GGA-PBEsol predicts that Zr2InAl (space group Cmmm, orthorhombic) has a νH of 0.285, a vL (polycrystal) of 5.185 km s⁻¹, an aggregate shear-wave velocity VS of 2.842 km s⁻¹ and a Debye temperature from elastic wave velocities of 347.1 K.
r2SCAN meta-GGA gives Cr2Rh (space group Fd-3m, cubic) a νH of 0.304, a vL (polycrystal) of 6.835 km s⁻¹, an aggregate shear-wave velocity VS of 3.624 km s⁻¹ and a Debye temperature from elastic wave velocities of 525.7 K.
HSE06 hybrid DFT predicts that Cd4LaY (space group F-43m, cubic) has a νH of 0.279, a vL (polycrystal) of 3.590 km s⁻¹, an aggregate shear-wave velocity VS of 1.988 km s⁻¹ and a Debye temperature from elastic wave velocities of 224.4 K.
HSE06 hybrid DFT gives L12 Cu3Ag a νH of 0.336, a vL (polycrystal) of 4.317 km s⁻¹, an aggregate shear-wave velocity VS of 2.148 km s⁻¹ and a Debye temperature from elastic wave velocities of 301.7 K.
GGA-PBEsol gives YTi2Rh3 (space group P4/mmm, tetragonal) a νH of 0.350, a vL (polycrystal) of 5.232 km s⁻¹, an aggregate shear-wave velocity VS of 2.513 km s⁻¹ and a Debye temperature from elastic wave velocities of 333.2 K.
DFT-LDA gives La3CoSn (space group Pm-3m) a νH of 0.284, a vL (polycrystal) of 3.691 km s⁻¹, an aggregate shear-wave velocity VS of 2.027 km s⁻¹ and a Debye temperature from elastic wave velocities of 221.3 K.
Measurements on InP (F-43m) find a Poisson's ratio of 0.292 (isotropic average of measured elastic constants), a microindentation hardness of 430 kgf/mm² (zinc blende, 20 g load, PMT-3 microhardness tester), a longitudinal speed of sound of 5.13 km/s, a transverse speed of sound of 3.1 km/s (zincblende, 300 K) and a Debye temperature of 321 K. GGA-PBEsol gives zinc-blende InP a νH of 0.291, an empirical-model Hv of 4.888 GPa, a vL (polycrystal) of 4.801 km s⁻¹, an aggregate shear-wave velocity VS of 2.606 km s⁻¹ and a Debye temperature from elastic wave velocities of 294.5 K.
GGA-PBEsol gives Sc3ZnS (space group Pm-3m) a νH of 0.239, a vL (polycrystal) of 6.362 km s⁻¹, an aggregate shear-wave velocity VS of 3.727 km s⁻¹ and a Debye temperature from elastic wave velocities of 444.7 K.
PBEsol+U predicts that AlNbO4 (space group F-43m) has a νH of 0.399, a vL (polycrystal) of 7.551 km s⁻¹, an aggregate shear-wave velocity VS of 3.092 km s⁻¹ and a Debye temperature from elastic wave velocities of 362.9 K.
r2SCAN meta-GGA predicts that Zr3SiC (space group Pm-3m, cubic) has a νH of 0.425, a vL (polycrystal) of 5.520 km s⁻¹, an aggregate shear-wave velocity VS of 1.998 km s⁻¹ and a Debye temperature from elastic wave velocities of 258.6 K.
PET-OMAD-S (machine-learned potential) predicts that Nb3Se (space group Pm-3n, cubic) has a νH of 0.284, a vL (polycrystal) of 5.473 km s⁻¹, an aggregate shear-wave velocity VS of 3.007 km s⁻¹ and a Debye temperature from elastic wave velocities of 391.1 K.
BEEF-vdW gives Ba2TiPdO6 (space group Fm-3m) a νH of 0.249, a vL (polycrystal) of 6.267 km s⁻¹, an aggregate shear-wave velocity VS of 3.624 km s⁻¹ and a Debye temperature from elastic wave velocities of 504.9 K.
r2SCAN meta-GGA predicts that Al4As3Bi (space group P-43m) has a νH of 0.253, a vL (polycrystal) of 5.127 km s⁻¹, an aggregate shear-wave velocity VS of 2.948 km s⁻¹ and a Debye temperature from elastic wave velocities of 333.6 K.
GGA-PBEsol gives SrMgZn2 (space group Amm2, orthorhombic) a νH of 0.309, a vL (polycrystal) of 3.510 km s⁻¹, an aggregate shear-wave velocity VS of 1.845 km s⁻¹ and a Debye temperature from elastic wave velocities of 212.6 K.
GGA-PBEsol gives TiMnRhGe (space group F-43m, cubic) a νH of 0.296, a vL (polycrystal) of 6.437 km s⁻¹, an aggregate shear-wave velocity VS of 3.468 km s⁻¹ and a Debye temperature from elastic wave velocities of 491.3 K.
GGA-PBEsol gives KNa2Sb (space group Fm-3m, cubic) a νH of 0.225, a vL (polycrystal) of 3.587 km s⁻¹, an aggregate shear-wave velocity VS of 2.137 km s⁻¹ and a Debye temperature from elastic wave velocities of 230.9 K.